{"formula": "PdNiGe", "sg": "P4/nmm", "case": "(100) surface, 3.6 Å film", "xc": "DFT (r2SCAN)", "remark": "doubtful", "near-Fermi-level density of states (DOS, window half-width ≈ 0.2 eV) [states/eV per atom]": 0.362}
{"formula": "trigonal Ga2AlAs3", "sg": "No. 156", "case": "(11-20) facet, 10.0 Å film", "xc": "HSE06@PBE", "computed E_gap [eV]": 1.42}
{"formula": "Li2GaAlO4", "sg": "C2/m", "case": "(010) surface, 7.1 Å film", "xc": "DFT-PBE", "computed lowest direct bandgap [eV]": 2.675}
{"formula": "PbSb2O6-type SrSb2O6", "case": "(11-20) facet, 8.0 Å film", "xc": "hybrid DFT (HSE06)", "computed lowest direct bandgap [eV]": 3.459}
{"formula": "HfZrO4", "sg": "Cmmm", "xc": "DFT (LDA)", "computed E_gap [eV]": 3.55}
{"formula": "Rh2O3", "sg": "R-3c", "case": "(0001) surface, 18.7 Å film", "xc": "r2SCAN+D3(BJ)", "surface energy [J/m^2]": 1.87}
{"formula": "WMoSeTe3", "sg": "Pm", "case": "sheet, 2 layers", "xc": "rev-vdW-DF2", "remark": "doubtful", "ionisation energy [eV]": 5.22}
{"formula": "trigonal NiAl2", "sg": "No. 164", "case": "(11-20) facet, 11.1 Å film", "xc": "DFT (LDA)", "surface energy [J/m^2]": 1.69}
{"formula": "cubic Pb2ZrNbO6", "sg": "No. 225", "xc": "DFT (r2SCAN)", "computed E_gap [eV]": 0.00}
{"formula": "monoclinic GaAl3PSb3", "sg": "No. 8", "case": "(010) facet, 10.6 Å film", "xc": "DFT (r2SCAN)", "electron affinity [eV]": 4.36}
{"formula": "GaAl2Sb3", "sg": "I-4m2", "case": "Se substituting for Sb (next to 4 Al), 1 in 15", "xc": "DFT (r2SCAN)", "lattice parameter a [Å]": 4.352, "length of lattice vector c [Å]": 18.44, "mean dopant-site bond length (CN = 4) [Å]": 2.607, "change in average atomic volume [%]": -0.776}
{"formula": "MgCd5S3Se3", "sg": "Pm", "case": "neutral Se vacancy (next to 4 Cd), 24-atom cell", "xc": "HSE06@PBE", "computed max. energy gap near EF [eV]": 2.137, "computed HOMO-LUMO gap [eV]": 2.137}
{"formula": "HfSe2", "case": "antimony-on-selenium substitution in a sheet, under -0.8% of biaxial strain in its plane, 1 in 24", "xc": "DFT-PBEsol", "remark": "doubtful", "substitution energy E_sub [eV]": 2.45}
{"formula": "orthorhombic SnGeO4", "sg": "No. 65", "xc": "r2SCANh", "computed E_gap [eV]": 2.58}
{"formula": "SnSi3O8", "sg": "C2", "xc": "HSE06@PBE", "computed E_gap [eV]": 5.43}
{"formula": "CoCrS2Br2", "sg": "Pmm2", "case": "sheet, 2 layers", "xc": "DFT (LDA)", "net spin moment [Bohr magnetons per atom]": 0.49}
{"formula": "Sr2TiO4", "sg": "Immm", "case": "under -0.75% of biaxial strain in the (100) plane", "xc": "PBE0", "computed max. energy gap near EF [eV]": 4.289, "computed HOMO-LUMO gap [eV]": 4.289, "observed": "unstrained Sr2TiO4 (I4/mmm): band gap = 3.52 eV (powder, 295 K, diffuse reflectance)"}
{"formula": "triclinic Cs4Ga3BSe12", "sg": "No. 1", "xc": "SevenNet-0 (machine-learned potential)", "bulk modulus K [GPa]": 10}
{"formula": "ZnCdS2", "sg": "P-4m2", "xc": "DFT-PBEsol", "elastic-constant Debye temperature TD [K]": 273.9}
{"formula": "monoclinic MgCd2O3", "sg": "No. 8", "xc": "DFT-PBEsol", "average distance between Cd and its 4 nearest neighbours [Å]": 2.195}
{"formula": "cubic Ti6Ni16Ge7", "sg": "No. 225", "case": "molybdenum-on-titanium substitution, 1 in 6", "xc": "PET-OMat-S (machine-learned potential)", "substitution energy E_sub [eV]": 1.52}
{"formula": "rhombohedral MgCdTe2", "sg": "No. 160", "case": "arsenic-on-tellurium substitution (next to 3 Cd and 1 Mg), under +0.75% of biaxial strain in the (0001) plane ({111} on the underlying cubic axes), 1 in 14", "xc": "DFT-PBEsol", "lattice parameter a [Å]": 4.613, "length of lattice vector c [Å]": 22.01, "mean dopant-site bond length (CN = 4) [Å]": 2.595, "change in average atomic volume [%]": -0.846}
{"formula": "orthorhombic NbMo", "sg": "No. 65", "case": "(010) facet, 9.2 Å film", "xc": "DFT-PBE", "near-Fermi-level density of states (DOS, window half-width ≈ 0.2 eV) [states/eV per atom]": 0.921}
{"formula": "rhombohedral SnGeSeTe", "sg": "No. 160", "case": "(11-20) facet, 4.2 Å film", "xc": "DFT-PBEsol", "electron affinity [eV]": 3.93}
{"formula": "Nb8FeCoSi2", "sg": "P422", "xc": "DFT-PBE", "near-Fermi-level density of states (DOS, window half-width ≈ 0.4 eV) [states/eV per atom]": 0.988, "energy relative to the composition-weighted average of Nb4FeSi and Nb4CoSi in their P4/mcc forms [meV/atom]": -1.394}
{"formula": "CdSe", "case": "(110)-oriented film, about 13 Å thick, with Te for the outermost Se", "xc": "HSE06@PBE", "ionisation energy [eV]": 5.74}
{"formula": "tetragonal ScInN2", "sg": "No. 123", "case": "(110) facet, 11.5 Å film", "xc": "DFT-PBE", "surface energy [J/m^2]": 0.87}
{"formula": "monoclinic GaTe", "sg": "No. 12", "case": "2D slab, 1 layer", "xc": "HSE06@PBE", "ionisation energy [eV]": 5.31, "observed": "GaTe (C2/m): ionisation energy = 4.95 eV"}
{"formula": "rock-salt HfN", "xc": "DFT-PBE", "lattice parameter a [Å]": 4.548, "ρ_calc [g/cc]": 13.59, "average nearest-neighbor distance ⟨dNN⟩ [Å]": 2.274, "shortest interatomic distance d_min [Å]": 2.274, "observed": "a = 4.525 Å (rock-salt), density = 14 g/cm³"}
{"formula": "tetragonal CsLiBr2", "sg": "No. 129", "case": "(100) facet, 15.7 Å film", "xc": "HSE06@PBE", "computed E_gap [eV]": 5.27}
{"formula": "trigonal Hg2SSe", "sg": "No. 156", "case": "chlorine-on-selenium substitution (site 2 of 3), 1 in 9", "xc": "DFT-PBE", "lattice parameter a [Å]": 4.360, "length of lattice vector c [Å]": 21.28, "mean dopant-site bond length (CN = 4) [Å]": 2.980, "change in average atomic volume [%]": 0.988}
{"formula": "monoclinic BiSb3Se4Te2", "sg": "No. 6", "case": "2D slab, 2 layers", "xc": "HSE06@PBE", "computed E_gap [eV]": 1.02}